CsRbSr$_2$As$_2$ [No. 99] was studied in r²SCAN+rVV10 shifted to the HSE06 gap, where its calculated absorption onset relative to the band gap equals 0.70 eV, its direct absorption edge (α = 10 μm⁻¹) equals 2.53 eV, its coefficient of direct absorption for 589 nm light equals 0.014 per μm and its η$_{max}$ of an ideal 0.5 μm thick solar cell (direct transitions only) equals 11.6 %.
Within r²SCAN+U, MnGaNbO6 [P42nm] is found to have a single-crystal elastic constant C11 of 294 GPa, a single-crystal elastic constant C12 of 198 GPa, a single-crystal elastic constant C13 of 160 GPa, a single-crystal elastic constant C33 of 467 GPa, a single-crystal elastic constant C44 of 120 GPa and a single-crystal elastic constant C66 of 211 GPa.
Ac2FeInO6 [C2/m] was studied in r²SCAN+U, where its net magnetic moment μ equals 0.00 μB per atom.
Within r²SCAN+rVV10, CsH$_2$Br$_3$ [No. 15] is found to have a single-crystal elastic constant C44 of 2.2 GPa, a single-crystal elastic constant C55 of 4.4 GPa, a single-crystal elastic constant C66 of 10.5 GPa, a single-crystal elastic constant C15 of -2.8 GPa, a single-crystal elastic constant C25 of -0.5 GPa and a single-crystal elastic constant C35 of -3.8 GPa.
Within r2SCAN, RaBiPtO$_6$ [No. 149] is found to have a radium electric field gradient (V$_{zz}$) of -28.9 ×10²¹ V/m², an EFG asymmetry parameter η at the Ra site of 0.22, a bismuth electric field gradient (V$_{zz}$) of 25.5 ×10²¹ V/m², an EFG asymmetry parameter η at the Bi site of 0.23, an absolute value of the nuclear quadrupole coupling constant of bismuth of 260 MHz and a position of the highest-frequency peak in the bismuth NQR spectrum of 43.1 MHz.
Within r2SCAN, Li$_2$(OH)I [No. 62] is found to have a single-crystal elastic constant C11 of 21.4 GPa, a single-crystal elastic constant C12 of 5.3 GPa, a single-crystal elastic constant C13 of 15.9 GPa, a single-crystal elastic constant C22 of 44.9 GPa, a single-crystal elastic constant C23 of 8.6 GPa and a single-crystal elastic constant C33 of 29.4 GPa.
YInSeS [No. 160] was studied in r²SCAN+rVV10, where its effective mass of electrons equals 0.82 mₑ.
Within HSE06, MgZnO2 [Pmc21] is found to have a calculated direct band gap of 3.86 eV and a bandgap calculated with spin–orbit coupling (SOC) of 3.86 eV. When Mg0.5Zn0.5O (alloy) is measured, the band gap is 4.5 eV (film, metastable solid solution). When MgZnO2 (alloy, P63mc) is measured, the band gap is 4.5 eV (film).
Within r2SCAN, Hf$_3$TiAs$_4$ [No. 156] is found to have a ρλ along the worst axis of 48.3 ×10⁻¹⁶ Ω m².
Within r2SCAN, Sr$_5$Zn$_4$In [No. 123] is found to have an average QTAIM charge of Sr of 1.24 e, an average QTAIM charge of Zn of -1.23 e and an average QTAIM charge of In of -1.30 e.
Within r²SCAN+rVV10, SiOF2 [Pnna] is found to have a formation enthalpy of -3.23 eV/atom.
C12H15NO4 [P-1] was studied in r²SCAN+rVV10, where its average QTAIM charge of C equals 0.17 e, its average QTAIM charge of H equals 0.07 e, its average QTAIM charge of O equals -0.85 e and its average QTAIM charge of N equals 0.26 e.
Rb₂NaRhF₆ [Fm3̄m, no. 225] was studied in HSE06, where its calculated direct band gap equals 4.49 eV and its bandgap calculated with spin–orbit coupling (SOC) equals 4.39 eV.
LaRu$_2$GeC [No. 63] was studied in r2SCAN, where its average QTAIM charge of La equals 1.65 e, its average QTAIM charge of Ru equals -0.20 e, its average QTAIM charge of Ge equals -0.22 e and its average QTAIM charge of C equals -1.03 e.
Within HSE06, C$_4$H$_2$P$_2$OCl$_4$ [No. 113] is found to have a calculated band-gap energy of 4.27 eV.
Within r2SCAN, YbMn$_2$Si$_2$ [No. 139] is found to have an absorptive part of the interband relative permittivity at 3 eV of 14 and an absorptive part of the interband relative permittivity at 5 eV of 9.0.